Calculated properties

1. Ga₂BAs₂Sb (100) (Imm2, orthorhombic), 5.8 Å film: HSE06 calculated lowest direct bandgap 1.017 eV
2. Ga₂TeSe (P6₃mc, hexagonal), atomically thin sheet, 1 layer: HSE06+D3 calculated lowest direct bandgap 2.086 eV, harmonic mean of the directional hole effective masses 0.201 m₀; vs expt.: GaTe0.5Se0.5 (alloy, monoclinic, C2/m): band gap 1.8 eV (nanostructure, photoluminescence)